1. Mg3ZnSeTe3 (space group No. 160): DFT-LDA hole mass (harmonic mean over directions) 0.341 m_e
2. ErPtP (space group F-43m): SOGGA11 largest spin moment on one atom 2.709 μB
3. KIrTe2 (space group No. 164): r²SCAN+D3(BJ)-ATM hole mass (harmonic mean over directions) 1.230 m_e
4. ordered Al0.75In0.25As (space group No. 215), under 1.5 GPa: r²SCAN0 calculated band gap 2.99 eV
5. Ti2TaCu6 (space group No. 191): PET-MAD-S 1.6 (machine-learned potential) volume 13.3 Å³/atom
6. Sc2CoIn (space group No. 123), biaxially strained by -1.5% in the (100) plane, cell otherwise fixed: WC density of states within about 0.2 eV of the Fermi level 0.485 states/eV per atom, mean Fermi velocity 4.218 10⁵ m/s, spin polarisation near the Fermi level 14.56 %, largest spin moment on one atom 0.902 μB
7. rock-salt SnP (space group Fm-3m): r2SCAN meta-GGA density of states within about 0.2 eV of the Fermi level 0.307 states/eV per atom, mean Fermi velocity 14.28 10⁵ m/s, shear modulus (Hill average) 47.60 GPa, Young's modulus (Hill average) 119.5 GPa, elastic constant C11 172.5 GPa, elastic constant C12 35.98 GPa
8. BeZn2STe2 (space group P63mc), -1.5% biaxial strain in the (11-20) plane: HSE06 hybrid DFT lowest optical phonon at the zone centre (negative if imaginary) 29.56 cm⁻¹
9. CsKLi2ZrSe4 (space group No. 3): DD-RSH-CAM calculated band gap 4.35 eV
10. ordered Sn0.3Si0.7 (space group No. 119), ε_[110] = -1.5%, uniaxial: r2SCAN meta-GGA mean transverse strain 0.444 %
11. CuAgS2C2O6F6 (space group No. 146): rVV10 calculated band gap 1.52 eV
12. Mo2RuNi (space group No. 25): r2SCAN meta-GGA energy of formation 0.06 eV/atom
13. Tl2FBr (space group R-3m): SevenNet-l3i5 (machine-learned potential) energy of formation -1.31 eV/atom
14. AlInWO6 (space group No. 149), (10-10)-plane biaxial strain: +2%: DFT (PBEsol) volume 10.8 Å³/atom
15. Cs2NaInCl6 (space group Fm-3m), on the lattice of Cs2AgInCl6: r2SCAN meta-GGA (remark: without LO-TO splitting) top optical phonon 293 cm-1; vs experimental value: unstrained Cs2NaInCl6 (Fm-3m): highest zone-centre phonon = 294.6 cm⁻¹ (single crystal, Raman spectroscopy)
16. TaIrCu2 (space group No. 139): DFT (PBEsol) elastic Debye temperature 327.7 K
17. VAlC2 (space group No. 156): DFT (PBEsol) lowest optical phonon at the zone centre (negative if imaginary) 189.3 cm⁻¹, resistivity from phonons at 300 K (in the basal plane) 52.94 μΩ cm, resistivity from phonons at 300 K (along c) 38.40 μΩ cm, electron-phonon coupling constant λ 0.708, electrons' mean free path at 300 K 3.461 nm
18. Fr2MoOCl5 (space group No. 107): HLE17 net moment 0.11 μB/atom
19. ordered Sr0.25Ca0.75Ag2 (space group No. 8): r2SCAN meta-GGA mean distance from Ca to its 16 nearest neighbours 3.475 Å, mean distance from Sr to its 16 nearest neighbours 3.491 Å
20. MgHg3RhNi (space group C2/m), at 4 GPa: optB88-vdW volume 20.1 Å³/atom
21. Fr4Br3I (space group Cmmm): HSE06 hybrid DFT (remark: doubtful) hole mass (harmonic mean over directions) 2.075 m_e
22. LiCd2GaS4 (space group No. 121): DFT-LDA (remark: without LO-TO splitting) top optical phonon 374 cm-1
23. MgTe (space group Cm): r2SCAN meta-GGA highest zone-centre vibration of the computed cell 278.8 cm⁻¹
24. RbLiNa2SeS (space group No. 44): r2SCAN meta-GGA energy of formation -1.16 eV/atom